Calculated properties

Within LDA, CaPb2Se3 in #139 (on the lattice of CaPb2S3) is found to have a computed Eg (direct) of 0.711 eV.
cubic barium zirconium oxide in #221 was studied in LDA, where its computed Eg (direct) equals 3.316 eV. Experiment gives it a smallest direct gap of 5.3 eV (cubic perovskite, Gamma-Gamma).
BeHgGeSe4 in #82 was studied in HSE06, where its computed Eg (direct) equals 1.761 eV and its directionally averaged hole effective mass (harmonic mean) equals 0.299 m0.
Ge2Sb2Se5 in #8 (+1.5% uniaxial strain along [100], other dimensions held) was studied in GW (G₀W₀@HSE06) (remark: doubtful), where its computed Eg (direct) equals 0.329 eV.
Within r2SCAN+D3(BJ), C10H12N2 in P21/c (at 1.5 GPa) is found to have a computed Eg (direct) of 4.102 eV.
Within HSE06, Mg2LaTaO6 in #148 is found to have a computed Eg (direct) of 5.943 eV.
Rb2KCu3As2 in #166 was studied in PBEsol+D3(BJ), where its computed Eg (direct) equals 1.312 eV.
orthophosphoric acid in #8 was studied in DD-RSH-CAM, where its computed Eg (direct) equals 11.49 eV.
Within evGW0@r2SCAN, SrGaSiH in #156 is found to have a computed Eg (direct) of 1.836 eV.
IrAuS4 in #10 (+2.25% biaxial strain in the (001) plane, other dimensions held) was studied in r2SCAN, where its computed Eg (direct) equals 1.022 eV.
bismuth orthoniobate in #36 (-1% uniaxial strain along [010]) was studied in HSE06, where its computed Eg (direct) equals 3.934 eV. Experiment gives unstrained BiNbO4 (P-1) a band gap of 3.36 eV (powder, diffuse reflectance).
chalcopyrite copper thiogallate was studied in HSE06, where its computed Eg (direct) equals 2.195 eV. When it is measured, the band gap is 2.43 eV (chalcopyrite).
Within HISS, a two-dimensional structure of WMo2S6 (+4.5% biaxial strain in its plane) is found to have a computed Eg (direct) of 1.152 eV.
Within HSE06, ZnSe in P63/mmc (remark: doubtful) is found to have a computed Eg (direct) of 1.765 eV. In experiments on ZnSe (zincblende, F-43m), the band gap is 2.82 eV (direct).
Within GW (G₀W₀@r2SCAN), YAuOS in #67 (+2% biaxial strain in the (001) plane, other dimensions held) is found to have a computed Eg (direct) of 1.099 eV.
Within r2SCAN+D3(BJ), cyclohexasulfur (elemental sulfur) (at 8 GPa) is found to have a computed Eg (direct) of 1.893 eV.
Within LDA, CaInAlSe4 in #82 (+1% biaxial strain in the (100) plane) is found to have a computed Eg (direct) of 2.233 eV.
NaAuCl4 in #15 was studied in HSE06, where its computed Eg (direct) equals 2.947 eV.
Within HSE06, Zn2Pb4I11Br in #6 is found to have a computed Eg (direct) of 2.649 eV.
27H-SiC in P3m1 (-0.5% uniaxial strain along [11-20]) was studied in DD-RSH-CAM, where its computed Eg (direct) equals 4.264 eV. In the lab, unstrained SiC (cubic, F-43m) shows a smallest direct gap of 6.0 eV (300 K).
Within evGW0@r2SCAN, Sc2Y2GaN5 in #166 is found to have a computed Eg (direct) of 1.848 eV.
Within r2SCAN, Cu2HgSnSe2S2 in #42 (-1.6% biaxial strain in the (001) plane) (remark: doubtful: the gap is so narrow that the bands may be crossed or inverted) is found to have a computed Eg (direct) of 0.017 eV.
Pb2ZnO2Cl2 in #12 (on the lattice of Sn2ZnO2Cl2) was studied in HSE06, where its computed Eg (direct) equals 3.826 eV.
GaAl3SbAs3 in P3m1 was studied in PBE0, where its computed Eg (direct) equals 1.368 eV.